Crystal	Space group	Case	experimental value	Method	Result
BaCu2O2	I41/amd	permittivity: HSE06	-	an optimally tuned hybrid with spin-orbit coupling and HSE06's permittivity	theoretical bandgap 3.20 eV
rocksalt KBr	-	-	volume 35.69 Å³/atom (diffraction)	r2SCAN+rVV10	V/N 35.0 Å³/atom